Formula; Symmetry; Case; Theory; Remark; Result; expt.
monoclinic V3MoNi8; C2/m; +1.2% shear deformation between [001] and [010]; MACE-MPA-0 (machine-learned potential); -; "energy relative to the unstrained cell 0.686 meV/atom; shear stress 1.559 GPa"; -
4H-SiC; P63mc; +1.2% biaxial strain in the (0001) plane; PBE; -; "lattice constant a 3.131 Å; lattice constant c 10.11 Å; density 3.104 g/cm³; mean distance to the nearest neighbour 1.904 Å; shortest distance from Si to its first shell of neighbours 1.901 Å; longest distance from Si to its first shell of neighbours 1.913 Å"; "unstrained SiC (4-layer polytype, P63mc): density = 3.21 g/cm³ (ceramic, sintered, mixed 4H/6H, powder with 0.6 wt% O); unstrained SiC (4H, P63mc): a = 3.08 Å (may contain about 1 at% Al, X-ray diffraction)"
rhombohedral KBS2; R3m; -; HSE06@PBE; -; calculated smallest direct gap 1.251 eV; -
monoclinic TiV3O8; Cm; -; rSCAN; -; "density of states within about 0.4 eV of the Fermi level 0.252 states/eV per atom; spin polarisation near the Fermi level 99.65 %; largest spin moment on one atom 1.226 μB"; -
orthorhombic NbW2MoS8; Imm2; -; GFN1-xTB (tight binding); doubtful: the average over energy may be far from the value at the Fermi level itself, and can even change the other way; density of states within about 0.4 eV of the Fermi level 0.363 states/eV per atom; -
orthorhombic MgSn2O5; Cmcm; uniaxially strained by +2% along [010]; PBEsol; -; calculated smallest direct gap 2.008 eV; -
rhombohedral Bi2Te3; R-3m; -; PBE+D3(BJ); -; energy of formation -0.23 eV per atom; formation enthalpy = -77.4 kJ/mol (298 K)
alpha-Al2O3; -; -; LDA; -; volume 8.3 Å³ per atom; volume = 8.47 Å³/atom (diffraction)
MgGeN2; R3m; -; AM05; -; bulk modulus 127 GPa; -
rhombohedral ordered LiTa0.5Nb0.5O3; R3; -; PW91; doubtful: it includes the strain energy of another functional's geometry; energy of formation -2.70 eV per atom; -
rhombohedral ordered ScIn0.5Ga0.5O3; R3; +0.5% equibiaxial strain in (0001); PBE; -; volume 11.8 Å³ per atom; -
PbCdSSe; R3m; +2% uniaxial strain along [0001], other dimensions held; PBEsol; -; "mean distance to the nearest neighbour 2.831 Å; shortest distance from Se to its first shell of neighbours 2.861 Å; longest distance from Se to its first shell of neighbours 3.022 Å"; -
orthorhombic MgSiN2; -; +3% biaxial strain parallel to (010), zero out-of-plane strain; PBEsol; doubtful; energy relative to the unstrained cell 22.14 meV/atom; -
TiWO5; C2; -; r2SCAN; doubtful; mean electron mass 2.13 electron masses; -
tetragonal Pb2TiSnO6; I4mm; +1.5% equibiaxial strain in (001); PBE; -; "hole mass (harmonic mean over directions) 0.742 m_e; energy relative to the unstrained cell 3.100 meV/atom; mean in-plane stress, positive in tension 2.100 GPa"; -
monoclinic ordered MoSe0.25Te1.75; Pm; -1.6% equibiaxial strain in (001); SCAN; -; hole mass (harmonic mean over directions) 0.773 m_e; -